Computed values

DFT (PBE) run on CrSi (P6₃/mmc, #194), NSP calculation finished: cell volume per atom = 16.3 Å³ per atom; vs lab value: CrSi (P213): volume 12.33 Å³/atom (diffraction)
DFT (PBE) run on ordered Hf₀.₅Zr₀.₅O₂ (P4̄m2, #115) (remark: without LO-TO splitting) finished: ω_max(Γ) = 637 1/cm
DFT (PBE) run on ordered WGe₀.₂Si₁.₈ (Fmm2, #42), uniaxial strain ε = -2.4% along [010] finished: longest W–neighbour distance in the first coordination sphere = 2.684 Å, mean ε_trans = 0.353 %
DFT (PBEsol) run on delta-PbCsI₃ (Pnma, #62) finished: cell volume per atom = 43.8 Å³ per atom; vs lab value: volume 44.39 Å³/atom (293 K, diffraction)